DFT results

At the r2SCAN+rVV10 level, Mg substituting for Ru in RuAl2 in I4/mmm (1 in 9) (remark: doubtful: it includes the strain energy of another functional's geometry) shows a ΔE_sub of 3.00 eV.

According to DFT (LDA), a (11-20)-oriented Cs1 Sb2 Tl1 Zn2 surface in #164 (slab thickness = 6.8 Å) has a VBM depth below vacuum of 3.68 eV.

At the DFT-r2SCAN level, a (110)-oriented Ag1 Cu1 surface in #123 (slab thickness = 6.1 Å) shows an E_vac − EF of 4.46 eV.

According to DFT-PBEsol, vanadium replacing Zn in spinel zinc gallate (substitution level 1/4) (remark: doubtful: the moment doesn't fit the electron count, so bands are partly filled on this k-mesh) has a total spin magnetic moment of the cell of 2.396 μB and a maximum local spin moment of 1.827 μB.

According to DFT-r2SCAN, Mg replacing Cu (Mg_Cu) in L12 AuCu3 in #221 (substitution level 1/24) has an a-axis lattice constant of 3.752 Å, a doped-site bond distance d_avg, averaged over the 12 nearest neighbours of 2.697 Å and a relative variation of the volume per atom of 1.194 %.

According to DFT-r2SCAN, Cu3Ti-type Cu3Sn has an average volume per atom of 14.1 Å3/atom. Experiment gives Cu3Sn (Pmmn) a volume of 14.05 Å³/atom (diffraction).

At the DFT-HSE06 level, a (101)-oriented As2 Rh2 Sr1 surface in #139 (slab thickness = 15.2 Å) shows an electronic density of states near the Fermi level (within about 0.2 eV) of 0.246 states/eV per atom.

According to DFT-r2SCAN, Ba1 Ca1 O10 Ru3 in #8 (remark: doubtful) has a density of 5.278 g/cm3, an average nearest-neighbor distance of 1.977 Å, an a-axis lattice constant of 11.26 Å, a unit-cell edge length b of 5.561 Å, a unit cell dimension c of 6.580 Å and an angle between the a and c axes of the conventional cell of 102.0 degrees.

According to DFT-PBEsol, Sn substituting for Ga in Y3Pd4Ga4 in C2/m (1 in 12) has a ΔE_sub of 0.18 eV.

At the DFT-HSE06 level, Cu3 Ga2 Y1 in #194 shows an electronic density of states near the Fermi level (within about 0.4 eV) of 0.353 states/eV per atom.

At the DFT-r2SCAN level, a (001)-oriented Al1 Ga1 Ti1 surface in #141 (slab thickness = 6.0 Å) shows an electronic density of states near the Fermi level (within about 0.2 eV) of 0.459 states/eV per atom.

According to DFT-r2SCAN, a (11-20)-oriented Bi1 Mg1 O3 surface in #148 (slab thickness = 8.4 Å) has a specific surface energy of 0.90 J/m2.

At the DFT-HSE06 level, a (101)-oriented palladium(II) selenide surface in #131 (slab thickness = 12.7 Å) (remark: doubtful) shows an E_vac − E_CBM of 5.18 eV.

According to DFT-PBEsol, the (100) surface of SrLaSi4 in I-4m2 (4.4 Å film) has an electronic density of states near the Fermi level (within about 0.2 eV) of 0.635 states/eV per atom.

According to MS-B86bl, P substituting for S (site 2 of 6) in Cd2HgS3 in Cm (1 in 18) has a computed largest energy gap near the Fermi level of 0.773 eV and a computed energy separation between the highest filled and lowest empty states of 0.000 eV.

At the DFT (LDA) level, a (111)-oriented antifluorite dimagnesium carbide surface (slab thickness = 15.7 Å) shows a VBM depth below vacuum of 2.85 eV.

According to DFT-r2SCAN, the (010) surface of Mg2NiGa3 in Cmcm (8.5 Å film) has a computed VBM–CBM gap of 0.00 eV.

According to DFT-HSE06, Se replacing P (Se_P) in wurtzite-derived Mg2PN3 (substitution level 1/6) has a computed energy separation between the highest filled and lowest empty states of 1.726 eV, a total spin magnetic moment of the cell of 1 μB and a maximum local spin moment of 0.368 μB.

According to HSEsol, Ag3 Au1 Sc2 in #99 has a computed VBM–CBM gap of 0.00 eV.

At the DFT-PBEsol level, the (001) surface of FeCo3Ge in Cmcm (7.9 Å film) shows a net magnetic moment μ of 1.32 μB per atom.

According to DFT-r2SCAN, a (100)-oriented Al4 Mo1 surface in #87 (slab thickness = 16.4 Å) has a specific surface energy of 1.95 J/m2.

According to DFT-HSE06, Sn replacing P (Sn_P) in Ba1 O8 P2 Si1 in #12 (substitution level 1/8) has an a-axis lattice constant of 7.964 Å, a unit-cell edge length b of 5.025 Å, a unit cell dimension c of 7.726 Å, a doped-site bond distance d_avg, averaged over the 4 nearest neighbours of 1.917 Å and a relative variation of the volume per atom of 1.932 %.

At the DFT-r2SCAN level, a (11-20)-oriented Cl6 Na1 Rb2 Rh1 surface in #164 (slab thickness = 10.4 Å) shows an E_vac − E_CBM of 4.49 eV.

According to DFT-HSE06, a (0001)-oriented Ba3 C3 N3 Rh1 surface in #176 (slab thickness = 5.7 Å) has a VBM depth below vacuum of 1.94 eV.

At the DFT-HSE06 level, Ti replacing vanadium (Ti_V) in barium orthovanadate in #166 (substitution level 1/4) shows a total spin magnetic moment of the cell of 1 μB and a maximum local spin moment of 0.302 μB.

According to r2SCAN+rVV10, a neutral Ti-on-Al antisite in TiMn2Al in P4/mmm (32-atom cell, from the pure elements) (remark: doubtful: it includes the strain energy of another functional's geometry) has a ΔEf of 0.87 eV.

At the r2SCAN+rVV10 level, Sb replacing Se (Sb_Se) (site 2 of 3) in In2 S1 Se3 Zn1 in #1 (substitution level 1/15) (remark: doubtful: it includes the strain energy of another functional's geometry) shows a ΔE_sub of 2.00 eV.

According to SCAN, Au substituting for Ag in W4Ag in I4/m (1 in 5) (remark: doubtful: it includes the strain energy of another functional's geometry) has a ΔE_sub of -0.98 eV.

According to DFT-HSE06, Ir5 Ti1 in #65 has a computed VBM–CBM gap of 0.00 eV.

According to MS-PBEl, Ba1 Ga2 Mg1 Zn2 in #164 has an electronic density of states near the Fermi level (within about 0.2 eV) of 0.429 states/eV per atom.

According to DFT-PBEsol, Fe1 Ga3 Sr2 in #194 (remark: not the ground state) has an a-axis lattice constant of 5.873 Å and a unit cell dimension c of 8.465 Å.

At the r2SCAN+rVV10 level, a (0001)-oriented Al2 Cu5 surface in #166 (slab thickness = 14.3 Å) shows an electronic density of states near the Fermi level (within about 0.2 eV) of 0.355 states/eV per atom.